Simulation summary

Th (Fm-3m); r2SCAN+rVV10; average volume per atom 31.3 A^3/atom; vs observed: volume 32.86 Å³/atom (diffraction)
Ca2BiN (Cmcm); r2SCAN+rVV10; formation energy from the elements -0.90 eV atom⁻¹
CuGaAl (P4mm); r2SCAN with the coupling to phonons; r2SCAN Sommerfeld coefficient 1.93 mJ/(mol K²)
TlBSe3 (Cc); r²SCAN; optical permittivity ε_opt 7.75
CuAgSn (Pnma); r²SCAN; average volume per atom 18.5 A^3/atom
NbO2(ClO2) (P21); r2SCAN, of the electrons alone, at long wavelengths; double refraction 0.353; optical refractive index 2.150
ArHfCl3 (P63/mmc); r2SCAN+rVV10; formation energy from the elements -1.64 eV atom⁻¹
Ta2W5Ru (Fmmm), wavelength: 633, thickness: 10; PBE, from the optical spectrum; free-carrier plasma energy 4.91 eV
GeF2·H2O (P21); r2SCAN+D4; total magnetic moment per atom 0.00 μB/atom
Th2MgSi2 (P4/mbm); GGA-PBEsol; average volume per atom 22.8 A^3/atom
SrAlO(BO3) (Pccn); r²SCAN; mass per unit volume 3.16 g/cm³; decomposition energy (negative if stable) 2 meV atom⁻¹; cohesive energy per atom 6.41 eV atom⁻¹
NbSe2Br2 (C2/m); r²SCAN; CBM effective mass 0.75 m0
HfTe (P4/nmm); r²SCAN; room-temperature resistivity 84.5 micro-ohm cm
HOF (P212121); HSE06+D3; total magnetic moment per atom 0.00 μB/atom
K2PtTe (Cmcm); r2SCAN+rVV10; calculated bandgap 0.34 eV
LaCrF6 (R-3); r²SCAN; formation energy from the elements -3.76 eV atom⁻¹
Lu3BC3 (P4/mmm); r2SCAN+rVV10; mass per unit volume 9.89 g/cm³; decomposition energy (negative if stable) 6 meV atom⁻¹; cohesive energy per atom 6.83 eV atom⁻¹; DOS at the Fermi level 0.25 per eV per atom
Ca3O2 (P-3m1); r2SCAN+rVV10; average volume per atom 17.9 A^3/atom
RbLiZnS2 (I-4m2); r²SCAN; direction-averaged phonon thermal conductivity of the isotopically pure crystal at 300 K from the Boltzmann transport equation with r2SCAN 2.92 W/m·K; τ_4ph⁻¹/τ_tot⁻¹ for heat-carrying modes (r2SCAN-BTE, T = 300 K) 17 %
Sr4Pt4GeP3 (R3); r²SCAN; mass per unit volume 8.02 g/cm³; decomposition energy (negative if stable) 7 meV atom⁻¹; cohesive energy per atom 4.85 eV atom⁻¹; DOS at the Fermi level 0.63 per eV per atom
YScBr6 (R3); HSE; calculated bandgap 4.51 eV
Li3CrF6 (R3); r2SCAN+U; mass per unit volume 3.20 g/cm³; decomposition energy (negative if stable) -11 meV atom⁻¹
Ba2B3S6F (P-6c2); HSE; total magnetic moment per atom 0.00 μB/atom
BaAlSiBi (I4/mmm); r²SCAN; formation energy from the elements -0.49 eV atom⁻¹